DFT results

r²SCAN+rVV10 predicts that a neutral Cd vacancy in Cd3ZnTe4 in P-43m (Cd-rich) has a formation enthalpy of 2.71 eV. r2SCAN gives the (101̄1) surface plane of γ-MoC a surface energy per unit area of 3.52 J m-2. r2SCAN predicts that the (001) surface plane of vanadium nitride (V₃₂N₃) in P2/m has a vacuum work function of 4.70 eV. r2SCAN gives the (0001) surface plane of TbHf₂Co₉ intermetallic in R3̄m a surface energy per unit area of 2.19 J m-2. r2SCAN predicts that the (100) surface plane of CF-type CaAl₂O₄ has an E_vac − E_VBM of 3.37 eV. r2SCAN predicts that SrCu₂GeS₄ in P3₂21 (remark: no self-trapped carrier was found) has a STH binding energy of 0.00 eV. r2SCAN predicts that strontium bismuth oxide (Sr₃BiO₆) in R3̄ has a total magnetic moment per atom of 0.10 Bohr magnetons per atom. r²SCAN+U gives bismuth copper tantalum oxide (Bi₇Cu₁₆TaO₃₂) in C2 a formation enthalpy of -1.08 eV/atom. r²SCAN+rVV10 predicts that the neutral Sb vacancy in BiSbTe₃ in P2/m has a ΔM_tot per vacancy of 0.00 μB. r2SCAN predicts that yttrium bismuth oxide (Y₂BiO₂) in I4/mmm has a total magnetic moment per atom of 0.00 Bohr magnetons per atom. band alignment (HSE06, as a correction to r²SCAN+rVV10) gives the (001) surface of SbOBr in P4/nmm a CBM energy above the H⁺/H₂ level at pH 7 (HSE06) of -0.71 eV, a band-edge overpotential for oxygen evolution χ(O₂) at pH 7 (HSE06) of 1.71 eV and a limiting overpotential available for splitting neutral water on the most stable crystal face at the HSE06 level of -0.71 eV. r2SCAN predicts that the (021) surface plane of Sr₂Cu₃Sn₅ intermetallic in Ibam has a surface energy per unit area of 0.64 J m-2. r2SCAN gives the (100) surface of V8N in C2/m a surface energy per unit area of 2.95 J m-2. r²SCAN, against HSE06's band edges gives the H interstitial in strontium tin oxide (Sr₂SnO₄) in Cmce a donor transition level below the conduction band minimum of 0.95 eV, an energy separation between the deepest defect level and the nearest band edge of 0.95 eV, an EA − EV of 3.66 eV and a H⁺ interstitial formation energy at the top of the valence band (chemical potential from H₂ gas) of -1.83 eV. r2SCAN predicts that Hf4ZrC4 in C2/m has a total magnetic moment per atom of 0.00 Bohr magnetons per atom. r²SCAN+D4 gives the (313̄) surface plane of SbTeSe in C2/m a surface energy per unit area of 0.25 J m-2. the study of doping limits (r²SCAN, against HSE06's band edges) predicts that ilmenite-type ZnGeO₃ in R3̄ has a p-type pinning energy relative to the VBM of 1.80 eV. r2SCAN predicts that the (102) surface plane of Ir₂NbAl intermetallic in I4/mmm has a vacuum work function of 3.98 eV. r2SCAN predicts that CuAlP₂S₆ in R3 has an interband spacing to the next-higher band at the electron band edge of 1.21 eV, a minimum VB1–VB2 splitting over states near the VBM of 0.00 eV, a mh* along the lightest direction of 0.89 m_0, an absolute VBM offset between spin channels of 0.00 eV and a separation ΔE between the top valence band and the next lower band at the hole band edge of 0.33 eV. HSEsol predicts that calcium beryllium tin antimonide (CaBe₇Sn₈Sb₁₆) in I4̄ has a total magnetic moment per atom of 0.00 Bohr magnetons per atom. r²SCAN, against HSE06's band edges gives a Cd-for-Sn substitution in BeSnAsP in Cc an energy separation between the deepest defect level and the nearest band edge of 0.24 eV. r2SCAN predicts that a neutral B vacancy in Mg3(BO3)2 in Pnnm (B-rich) has a formation enthalpy of 9.75 eV. r2SCAN gives La₃₁Cr intermetallic in Pm3̄m a formation enthalpy of 0.02 eV/atom. the study of a defect (r²SCAN, against HSE06's band edges) predicts that a Ge-for-N substitution in 2H-AlN has a mid-gap defect formation energy in the most favourable chemical-potential limit of 5.89 eV. r²SCAN+rVV10 gives the (0001) surface of Hf6CO in P-31c a vacuum work function of 4.33 eV. r2SCAN predicts that Co₂SiO₄ in Pnma has a shear modulus of 60 GPa and a modulus of elasticity of 159 GPa. In the lab, Co2SiO4 (Pnma) shows a shear modulus of 62 GPa (ultrasonic resonance). r²SCAN+rVV10 gives magnesium cadmium zinc sulfide (MgCd₂ZnS₄) in I4̄2m a volume per atom of 22.9 Å³/atom. r²SCAN+U with independent particles and HSE06's gap, at long wavelengths gives Cu₂NiSiO₅ in C2/m (gap: HSE06, wavelength: 589, thickness: 500) an independent-particle refractive index in the long-wavelength limit of 1.90 and a long-wavelength birefringence in the independent-particle approximation of 0.061. r2SCAN gives the (110) surface plane of K₂HgGeTe₄ in I4̄2m a surface energy per unit area of 0.21 J m-2. r²SCANh predicts that magnesium vanadium oxide (MgV₂O₅) in Cmcm has a calculated Eg (direct) of 3.10 eV, a ρ of 3.42 g/cm³ and an energy above the lowest-energy combination of other phases of 7 meV/atom. HSE06 gives monoclinic Ag₃VO₄ a calculated energy gap of 2.36 eV. r2SCAN gives mercury indium selenide (Hg₃In₂Se₆) in C2 (gap: HSE06, wavelength: 589, thickness: 500) a calculated Kane parameter Ep for the transition across the lowest direct bandgap of 2.58 eV.